Computed values

formula & symmetry & system & method & remark & result & measured \\
\hline
rhombohedral Si9C & R3m & - & PBEsol & - & theoretical Eg 0.00 eV & - \\
ScIr2Ga2 & I4/mmm & - & PBEsol & - & atomic volume 16.7 Å³/atom & - \\
cubic TiBaO3 & Pm-3m & - & N12 & - & largest normal-mode wavenumber at the simulation cell's Brillouin-zone center 743.5 1/cm & - \\
monoclinic Sc6Se3Te2O & C2/m & - & r2SCAN & - & atomic volume 20.7 Å³/atom & - \\
tetragonal Cu2BaO2 & I4_1/amd & - & PBEsol & - & elastic constant C44 16.69 GPa; ν_VRH 0.370; longitudinal wave speed cL in a polycrystal 4.157 km/s; isotropic aggregate VS 1.889 km/s; Debye temperature derived from elastic moduli 251.3 K & - \\
triclinic GaLuRb2Br5Cl & P1 & - & LDA & doubtful & CBM effective mass 0.60 m0 & - \\
tetragonal Cu2W3 & I4/mmm & - & HSE06 & - & electronic DOS in a window of about ±0.2 eV centered on the Fermi energy 0.554 states/eV per atom; isotropic shear modulus μ (Hill approximation) 83.50 GPa; Young's modulus (Voigt–Reuss–Hill average) 224.4 GPa; elastic constant C11 314.5 GPa; elastic constant C12 216.2 GPa; elastic constant C13 192.2 GPa & - \\
monoclinic YSrO4 & Cm & - & HSE06 & doubtful: a missing or small moment may come from starting with too little spin, or none & theoretical Eg 0.00 eV & - \\
trigonal Hg3Cd3Se5Te & P3m1 & - & HISS & - & theoretical Eg 0.33 eV & - \\
tetragonal Fe2CdSiP & I4mm & - & vdW-DF-cx & - & E_form -0.25 eV/atom & - \\
trigonal Zn8SO7 & P3m1 & - & PET-MAD-S 1.6 (machine-learned potential) & - & atomic volume 12.6 Å³/atom & - \\
rutile-type RuO2 & - & ε = +1.5% along [100], all other strain components zero & r2SCAN & - & theoretical Eg 0.00 eV & unstrained RuO2 (P42/mnm): band gap 0 eV (a metal, no gap) \\
tetragonal SnFe6Si & P4/mmm & - & HISS & doubtful: the run may have ended in a false, metastable or unconverged electronic or spin state & wavenumber of the lowest-lying optical phonon at the Brillouin zone centre (negative if imaginary) -519.0 1/cm & - \\
TaPdTe3S & P3m1 & - & rVV10 & - & bulk modulus K 40 GPa & - \\
triclinic CsFrBr2Cl2 & P-1 & - & PBEsol & doubtful & hole effective mass (harmonic mean over directions) 2.143 m0 & - \\
tetragonal Ni2CoIrSi2 & P4mm & - & r2SCAN & doubtful: the run may have ended in a false, metastable or unconverged electronic or spin state & wavenumber of the lowest-lying optical phonon at the Brillouin zone centre (negative if imaginary) -481.4 1/cm & - \\